First-principles data

1. WCo2Zn [P4/mmm, No. 123]: SevenNet-l3i5 (machine-learned potential) (remark: doubtful: it relaxed to a cell whose proportions differ from the given one's by over 8%) atomic volume 12.6 Å^3/atom
2. tantalum phosphide [I41md, No. 109]: DFT (r2SCAN) atomic volume 15.7 Å^3/atom
3. Hf4N2O5 [I4cm]: MACE-MPA-0 (machine-learned potential) atomic volume 11.8 Å^3/atom
4. In3Ag2Co2Sb3 [P3m1, No. 156], at 4 GPa: DFT (r2SCAN) atomic volume 20.3 Å^3/atom
5. ScPb2TaO6 [P4/mcc]: DFT-PBEsol atomic volume 13.2 Å^3/atom
6. FeSn4 [P4/mcc, No. 124]: MS1 atomic volume 22.1 Å^3/atom
7. Ag2InGaSeTe3 [Cm, No. 8], Cm order with 67% unlike pairs: DFT (r2SCAN) atomic volume 30.7 Å^3/atom
8. PtS [P42/mmc], +0.75% biaxial strain in the (001) plane: WC atomic volume 18.6 Å^3/atom; vs measured: unstrained PtS (P42/mmc): volume = 18.36 Å³/atom (diffraction)
9. W8Pt [I4/mmm, No. 139], at 16 GPa: DFT (r2SCAN) atomic volume 15.3 Å^3/atom
10. NpAl3 [Pm-3m, No. 221], +4.5% uniaxial strain along [110]: SevenNet-0 (machine-learned potential) (remark: not the ground state) atomic volume 19.4 Å^3/atom
11. Ti4NiGaN2 [P-6m2, No. 187], -1% uniaxial strain along [1-100]: DFT-PBEsol atomic volume 12.1 Å^3/atom
12. La3NiGa5 [P-62m]: DFT (r2SCAN) atomic volume 22.1 Å^3/atom
13. Mn7Ni [Im-3m]: DFT-PBEsol atomic volume 10.5 Å^3/atom
14. NbWPtCu [Pmm2, No. 25], at 4 GPa: hybrid DFT (HSE06) atomic volume 14.7 Å^3/atom
15. Sc2Ti2BiSb [Cmmm, No. 65]: DFT (r2SCAN) atomic volume 21.5 Å^3/atom
16. MoWCo4Ni2 [Cmmm], +1.2% biaxial strain in the (010) plane: hybrid DFT (HSE06) atomic volume 11.3 Å^3/atom
17. Nb8Rh [Fmmm, No. 69]: r²SCAN+SOC atomic volume 17.4 Å^3/atom
18. Ir2Rh4Al3Ga3 [Pmmm, No. 47]: DFT-PBEsol atomic volume 13.4 Å^3/atom
19. MgMnSe2 [P-4m2], +1% biaxial strain in the (001) plane: DFT-PBEsol atomic volume 25.4 Å^3/atom
20. Y4Al5Zn [Amm2, No. 38]: hybrid DFT (HSE06) atomic volume 22.4 Å^3/atom
21. Pd7Cd [Fm-3m, No. 225], -2.4% biaxial strain in the (110) plane: PET-OMat-S (machine-learned potential) atomic volume 15.6 Å^3/atom
22. HfIrSb [P42/mmc]: DFT (r2SCAN) atomic volume 21.4 Å^3/atom
23. Bi2Sb2Se3Te3 [P2/m]: DFT (LDA) atomic volume 29.3 Å^3/atom
24. tungsten diselenide [Pmn21, No. 31], at 8 GPa: GFN1-xTB (tight binding) atomic volume 17.5 Å^3/atom; vs measured: WSe2 (P63/mmc) at ambient pressure: volume = 20.15 Å³/atom (diffraction)